DFT results

## Heusler LiPd2Ge (Fm-3m), (110) surface, 4.2 Å film
WC results
remark: doubtful: it includes the strain energy of another functional's geometry
surface energy σ: 0.9 J/m²

## FeCo2Ni4 (R-3m), (11-20) surface, 3.7 Å film
DFT (PBEsol) results
mean nearest-neighbour distance: 2.319 Å
distance between the top and bottom atomic planes of the slab: 2.345 Å
smallest interatomic separation: 2.220 Å

## PtAu2Cu9 (P-3m1, trigonal)
DFT (PBEsol) results
enthalpy of formation: -0.1 eV per atom

## Mn2SbPSe6 (R3, rhombohedral), freestanding sheet, 2-layer stack
rVV10 results
density of electronic states g(E) within roughly 0.2 eV on either side of the Fermi level: 0.377 states/eV per atom
spin polarization around the Fermi energy: 90.12 %
maximum site-projected spin moment: 3.753 μB

## BeCdSn2P4 (I-4, tetragonal), (100) surface plane, film 5.7 angstroms in thickness
r2SCAN meta-GGA results
surface energy σ: 0.8 J/m²

## Mg5ZnO6 (C2/m, monoclinic), (100) surface plane, film 12.8 angstroms in thickness
SevenNet-l3i5 (machine-learned potential) results
surface energy σ: 0.9 J/m²

## TiNiGe (Pnma, orthorhombic), (010) surface plane, film 5.6 angstroms in thickness
DFT-LDA results
remark: doubtful: it includes the strain energy of another functional's geometry
surface energy σ: 2.6 J/m²

## TiMoS2Se2 (P3m1), neutral Se-on-Mo antisite, 24-atom cell
rVV10 results
density of electronic states g(E) within roughly 0.4 eV on either side of the Fermi level: 0.444 states/eV per atom

## Co (Fm-3m, cubic), (001) surface plane, film 14.0 angstroms in thickness
vdW-DF-cx results
remark: doubtful: it includes the strain energy of another functional's geometry
surface energy σ: 3.3 J/m²
observed: Co (Fm-3m): mean surface energy = 2.282 J/m² (high temperature, near melting point)

## beta-SnTe, (001) surface plane, film 18.9 angstroms in thickness
DFT (PBE) results
remark: doubtful: it includes the strain energy of another functional's geometry
surface energy σ: 0.1 J/m²

## CaMg3O4 (Pm-3m, cubic)
HSE06 hybrid DFT results
calculated band gap: 5.1 eV

## MoNi, slab cut parallel to the (110) plane, parent-cubic {100} orientation, thickness of about 11 Å, with replacement of the outermost nickel by platinum
DFT (PBEsol) results
workfunction: 4.8 eV

## GaSe (P-6m2, hexagonal), freestanding sheet, 4-layer stack
PBE+D3(BJ) results
VBM depth below vacuum: 5.2 eV
observed: GaSe (P-6m2): ionisation energy = 5.4 eV (ultraviolet photoemission in ultrahigh vacuum)

## FeNiB2 (Pmc2_1, orthorhombic), S-for-B substitution (site 1 of 2), x_S = 25%
r2SCAN meta-GGA results
density of electronic states g(E) within roughly 0.4 eV on either side of the Fermi level: 0.485 states/eV per atom
spin polarization around the Fermi energy: -32.94 %
cell spin magnetic moment: 4.167 μB
maximum site-projected spin moment: 2.278 μB

## ScAlN2 (C2/m, monoclinic), (010) surface plane, film 4.5 angstroms in thickness
HSE06 hybrid DFT results
VBM depth below vacuum: 4.2 eV

## HfNb3N4 (Imm2), (100) surface, 4.5 Å film
r2SCAN meta-GGA results
workfunction: 4.0 eV

## Si2C3 (C2/m), (001) surface, 4.2 Å film
DFT (PBEsol) results
surface energy σ: 2.1 J/m²

## Sr4Se3S (Pm-3m, cubic)
DFT (PBE) results
mean electronic dielectric constant ε∞: 5.051
directionally averaged long-wavelength refractive index: 2.248
refractive index difference ne − no: 0.000

## MgZn3O4 (Cm, monoclinic), (010) surface plane, film 8.2 angstroms in thickness
DFT (PBE) results
surface energy σ: 1.0 J/m²

## Hf2ZrC3 (Immm), (001) surface, 4.9 Å film
DFT (PBE) results
workfunction: 3.6 eV

## trigonal GeSb2Te4, (10-11) surface plane, film 3.7 angstroms in thickness
DFT (PBE) results
surface energy σ: 0.3 J/m²

## CrFeAs (P4/nmm, tetragonal)
SevenNet-0 (machine-learned potential) results
remark: doubtful: it relaxed to a cell whose proportions differ from the given one's by over 8%
enthalpy of formation: -0.2 eV per atom

## TaSnSe4 (P2/m, monoclinic), Bi-for-Sn substitution, on 1 of 4 sublattice sites
r2SCAN+rVV10 results
density of electronic states g(E) within roughly 0.4 eV on either side of the Fermi level: 0.292 states/eV per atom

## Se (P3_121, trigonal)
PET-OMat-S+D3(BJ) (machine-learned potential) results
cell volume per atom: 25 Å^3/atom
observed: volume = 27.10 Å³/atom (diffraction)

## Zn3SSe2 (P6_3mc, hexagonal), neutral Zn monovacancy (next to 4 Se), calculated in a cell of 36 atoms
DFT (PBE) results
remark: doubtful
cell spin magnetic moment: 0.343 μB
maximum site-projected spin moment: 0.060 μB

## Cs4IrPtF12 (P-3m1, trigonal), neutral interstitial H, 36-atom supercell, elemental reference states
MACE-MPA-0 (machine-learned potential) results
formation enthalpy: -0.3 eV

## L21 AuAgZn2
DFT (PBEsol) results
cell volume per atom: 15 Å^3/atom
observed: volume = 15.60 Å³/atom (diffraction)

## PdZnAl4 (R-3m, rhombohedral)
r2SCAN meta-GGA results
calculated band gap: 0.0 eV

## WMo2S3Se3 (Cm, monoclinic), freestanding sheet, 2-layer stack
DFT-LDA results
mh* (harmonic average over directions): 1.079 mₑ

## PtPdGeSi (Pm, monoclinic), Ga-for-Ge substitution (site 2 of 2), x_Ga = 25%
DFT (PBE) results
density of electronic states g(E) within roughly 0.4 eV on either side of the Fermi level: 0.262 states/eV per atom

## MnFe2Ge (R-3m, rhombohedral), neutral Mn monovacancy, 32-atom supercell, elemental reference states
r2SCAN meta-GGA results
remark: doubtful: it includes the strain energy of another functional's geometry
formation enthalpy: 1.2 eV

## PdSbTe (P213), (001) surface, 6.6 Å film
optB86b-vdW results
VBM depth below vacuum: 4.8 eV